DFT results

The (011) surface of W3TeSe5 (Cm) was studied in r2SCAN+rVV10, where its surface energy γ equals 0.91 J/m^2.
Within r²SCAN, Ba₂LaReO₆ (#4) is found to have an E_form of -2.72 eV/atom.
BeAl₂C₂ (#82) was studied in r²SCAN, where its volume equals 10.4 Å³ per atom.
As measured, MgH2 (P42/mnm) has a density of 1.45 g/cm³ and a cohesive energy of 658.3 kJ/mol (298 K). Within r²SCAN, MgH₂ (magnesium hydride) (#164) is found to have a calculated density of 1.21 g/cc, an energy above the convex hull of competing phases of 71 meV atom⁻¹ and a cohesive energy of the solid of 2.32 eV/atom.
Measurements on Ca3GeO (Imma) find a band gap of 0.8 eV (powder, diffuse reflectance). Within DD-RSH-CAM with spin-orbit coupling, Ca₃GeO (#62) is found to have a computed band gap of 0.56 eV.
Within HSE06, NaCaSnON (#160) is found to have a computed band gap of 2.52 eV.
Na₃LuY₂(P₂S₆)₃ (#1) was studied in r²SCAN, where its high-frequency dielectric constant ε∞ (r2SCAN) equals 4.74.
CsPd₂As₂ (#139) was studied in r²SCAN, where its bulk modulus K equals 32 GPa.
Within r2SCAN+rVV10, SrPb2TeSe2 (P-3m1) is found to have an ionisation energy of a hydrogen-like donor of 1.8 meV, a hydrogenic donor radius of 87.5 Å and a static permittivity εs in the screened Coulomb potential of a point charge of 46.8.
Within r²SCAN, LaCo₄AlO₃N (#99) is found to have a calculated density of 6.78 g/cc, a cohesive energy of the solid of 5.41 eV/atom and a total DOS at the Fermi energy of 0.231 per eV per atom.
Within the study of a defect (r2SCAN, against HSE06's band edges), a N_{O} center in Ba₂Si₃O₈ (dibarium trisilicate) (#4) is found to have a ΔHf of the defect at EF = E_VBM + Eg/2 in its most favorable growth limit of 1.64 eV.
Cu₂Zn₃SiS₆ (#8) was studied in HSE06, where its computed direct band gap equals 2.63 eV and its calculated density equals 3.97 g/cc.
Within r²SCAN, the (01-15) surface of CuSiAsS (R3m) (remark: may be polar) is found to have a surface energy γ of 0.79 J/m^2.
Al₂SbAs (#26) was studied in the study of doping limits (r2SCAN+rVV10, against HSE06's band edges), where its Fermi-level limit for hole doping, measured upward from the top of the valence band equals -0.83 eV and its n-type doping limit below the conduction band minimum equals -0.29 eV.
Ca₂LaGa₃HfSi₂O₁₄ (#5) was studied in HSE06 (remark: without LO-TO splitting), where its highest phonon wavenumber at q = 0 (without LO–TO splitting) equals 989 cm^-1.
Zr₄SiCN₄ (#160) was studied in r²SCAN, where its bulk modulus K equals 246 GPa.
Within r²SCAN, AlTi₃O₆ (#148) is found to have a magnetic moment of 0.00 Bohr magnetons per atom.
Within r²SCAN, UMo6S8 (R-3) (remark: the magnetic order is undecided) is found to have a largest atomic magnetic moment of 2.40 μB, a μ_0M_s of 0.09 T, a magnitude of the spin polarisation P at the Fermi energy of 48 % and an energetic preference for ferromagnetism over the lowest-lying alternative ordering of -4 meV per magnetic atom.
Within r²SCAN, the (221) surface of Co3Pt5 (Cmmm) is found to have a surface energy γ of 1.74 J/m^2.
Within r²SCAN, PdPt₃Pb₄ (#164) is found to have a magnetic moment of 0.00 Bohr magnetons per atom.
Ba₄W₃TeO₁₆ (#81) was studied in r²SCAN, where its magnetic moment equals 0.00 Bohr magnetons per atom.
Within an optimally tuned hybrid with spin-orbit coupling, GeSi₃O₈ (#154) is found to have a computed band gap of 9.11 eV.
Within r²SCAN, the (11-20) surface of Lu₂OsAl₃ (#166) is found to have a surface energy γ of 1.68 J/m^2.
Within r²SCAN, Ti₃VReNiO (#109) is found to have a computed band gap of 0.00 eV.